r2SCAN predicts that Ni3Bi2Se2 [R-3c] has a formation energy per atom of -0.2 eV atom⁻¹.
r2SCAN predicts that PbGeO4 [I41/a] has a formation energy per atom of -1.3 eV atom⁻¹.
r²SCAN+U+rVV10 gives LiCd13Ti6Cl38 [R-3] a formation energy per atom of -1.5 eV atom⁻¹.
r²SCAN+rVV10 gives LiScIn2Cl6 [Fm-3m] a formation energy per atom of -1.8 eV atom⁻¹.
r2SCAN gives FeNiAs2 [Pmma] a formation energy per atom of -0.2 eV atom⁻¹.
PBE predicts that Ti4O5 [I4/m] has a formation energy per atom of -2.7 eV atom⁻¹.
r2SCAN predicts that B4SeS3 [R-3m] has a formation energy per atom of -0.4 eV atom⁻¹.
r2SCAN gives BaSeO4 [Pnma] a formation energy per atom of -1.9 eV atom⁻¹. Experiment gives it a formation enthalpy of -280 kcal/mol (298 K).
PBE gives MgIr [Pm-3m] a formation energy per atom of -0.2 eV atom⁻¹.
r2SCAN gives LiTi2Si2 [P4/mbm] a formation energy per atom of -0.5 eV atom⁻¹.
r²SCAN+rVV10 predicts that MgMn2Te3 [P4/nmm] has a formation energy per atom of -0.7 eV atom⁻¹.
PBE gives Ti2Cu [I4/mmm] a formation energy per atom of -0.1 eV atom⁻¹. Experiment gives Ti2Cu (I4/mmm) a formation enthalpy of -24.6 kJ/mol (calorimetry).